Computed values

With SevenNet-l3i5 (machine-learned potential), we obtain for ordered Ga0.5Al1.5O3 [R-3] a volume of 9.7 Å³ per atom. Calculations on GaHfAs2F [P-6m2] with PBEsol yield a volume of 20.2 Å³ per atom. Calculations on Ba2InTaO6 [P4/mmm] (-1% biaxial strain in the (110) plane) with PET-OMat-S (machine-learned potential) yield a volume of 14.7 Å³ per atom. Calculations on MgZn2Se3 [P3m1] with PBE yield a volume of 24.7 Å³ per atom. With r2SCAN, we obtain for NbMoPt6 [P-6m2] a volume of 15.5 Å³ per atom. Calculations on Sn3GeSi2N8 [Imm2] (-1.6% biaxial strain in the (010) plane) with PBEsol yield a volume of 10.7 Å³ per atom. With PET-OMat-S (machine-learned potential), we obtain for CoAg2Cu5 [P3m1] (uniaxial strain ε = -1.5% along [1-100]) a volume of 13.3 Å³ per atom. Calculations on TiOsP [P-62m] (-3% biaxial strain in the (10-10) plane) with PBEsol yield a volume of 13.2 Å³ per atom. With PBE, we obtain for Nb5O12 [C2] a volume of 16.9 Å³ per atom. With rev-vdW-DF2, we obtain for WReSeTe3 [P3m1] a volume of 24.4 Å³ per atom. With r2SCAN, we obtain for scheelite-type calcium molybdate (-0.5% isotropic strain within the (001) plane) a volume of 12.9 Å³ per atom. In the lab, unstrained CaMoO4 (I41/a) shows a volume of 12.99 Å³/atom (298 K, diffraction). Calculations on TiSn3O8 [I-42m] with PBE+SOC yield a volume of 11.5 Å³ per atom. Calculations on Ga3B3N5As [P3m1] (+0.75% isotropic strain within the (0001) plane) with r2SCAN+rVV10 yield a volume of 10.2 Å³ per atom. Calculations on ordered Hf0.6Ti0.4N [C2/m] (-1.5% isotropic strain within the (100) plane) with PBE yield a volume of 10.8 Å³ per atom. Calculations on Ca3Pb [Pm-3m] (uniaxial strain ε = +1.6% along [001]) with PBEsol yield a volume of 31.4 Å³ per atom. With WC, we obtain for Ga2PAs [Cm] (-1.5% uniaxial strain along [100]) a volume of 21.6 Å³ per atom.